Calculated properties

With r2SCAN+rVV10, we obtain for AlMoCl₆ (space group C2/m) a volume of 23 Å³/atom.

Calculations on YSnF₇ (space group P2₁) with r2SCAN+rVV10 yield a volume of 14 Å³/atom. In the lab, it shows a volume of 14.43 Å³/atom (293 K, diffraction).

With HSEsol, we obtain for Ca₂CuZn₂P₃ (space group P6₃/mmc) a volume of 18 Å³/atom. Measurements on Ca2CuZn2P3 (P63/mmc) find a volume of 19.04 Å³/atom (diffraction).

With DFT-HSE06, we obtain for NaLa₂NbO₆ (space group P2₁/c) a volume of 14 Å³/atom.

With DFT-r2SCAN, we obtain for Zr₂V₃Si₃B (space group Cmcm) a volume of 14 Å³/atom.

With DFT-r2SCAN, we obtain for SrEuU₂O₈ (space group R3̄m) a volume of 13 Å³/atom.

With DFT-HSE06, we obtain for CaYO₂(NO₂) (space group Cm) a volume of 14 Å³/atom.

Calculations on SrSi₂O₂N₂ (space group Cmc2₁) with DFT-r2SCAN yield a volume of 12 Å³/atom.

With r2SCAN+rVV10, we obtain for InGaAl2P4 (space group I-42m) a volume of 21 Å³/atom.

With r2SCAN+rVV10, we obtain for Cs₂HgCdCl₆ (space group Fm3̄m) a volume of 29 Å³/atom.

With r2SCAN+rVV10, we obtain for vanadium(III) sulphate (space group P1) a volume of 14 Å³/atom.

Calculations on TlSr3Fe4O12 (space group Amm2) with r2SCAN+U yield a volume of 12 Å³/atom.

With DFT-r2SCAN, we obtain for ThFe₂CAs (space group Cmcm) a volume of 15 Å³/atom.

With r2SCAN+rVV10, we obtain for La₂NI (space group P6₃/mmc) a volume of 25 Å³/atom.

Calculations on Mn₂Ge (space group P6₃/mmc) with DFT-r2SCAN yield a volume of 15 Å³/atom.

Calculations on Li₅BC₂ (space group R3̄m) with DFT-r2SCAN yield a volume of 9 Å³/atom.

Calculations on CsNaAgF₆ (space group P4/nmm) with DFT-r2SCAN yield a volume of 19 Å³/atom.

With DFT-PBE, we obtain for LuSc₂Ir₂Ga₃ (space group P3m1) a volume of 19 Å³/atom.

Calculations on cadmium zirconate (space group Pnma) with DFT-r2SCAN yield a volume of 13 Å³/atom.

Calculations on ScVN₂ (space group P6₃/mmc) with DFT-r2SCAN yield a volume of 10 Å³/atom.

Calculations on LaRu₂P₂ (space group I4/mmm) (NM calculation) with DFT-r2SCAN yield a volume of 18 Å³/atom.

Calculations on GdPd₆Ag (space group P4/mmm) with DFT-r2SCAN yield a volume of 16 Å³/atom.

Calculations on NaSrSb (space group P-62m) with DFT-r2SCAN yield a volume of 32 Å³/atom.

Calculations on CsPt2Se3 (space group R-3m) with r2SCAN+rVV10 yield a volume of 28 Å³/atom.

With DFT-r2SCAN, we obtain for BaPdPb₆ (space group I4/m) a volume of 32 Å³/atom.

With DFT-r2SCAN, we obtain for CuPtF₆ (space group P1̄) a volume of 12 Å³/atom. Experimentally, it has a volume of 12.28 Å³/atom (diffraction).

With r2SCAN+rVV10, we obtain for CdP₈Te (space group P2) a volume of 24 Å³/atom.

Calculations on Ba₄FeO₅ (space group Pmmm) with r2SCAN+U+rVV10 yield a volume of 19 Å³/atom.

Calculations on Cu₃Mn₂O₄F₂ (space group P1̄) with r2SCAN+rVV10 yield a volume of 11 Å³/atom.

With DFT-r2SCAN, we obtain for Sr₂PdWO₆ (space group P2₁/c) a volume of 13 Å³/atom.

Calculations on Er2WOs3 (space group P63/mmc) with DFT-PBE yield a volume of 18 Å³/atom.

With DFT-r2SCAN, we obtain for V₂O(BO₃) (space group Pnma) a volume of 10 Å³/atom.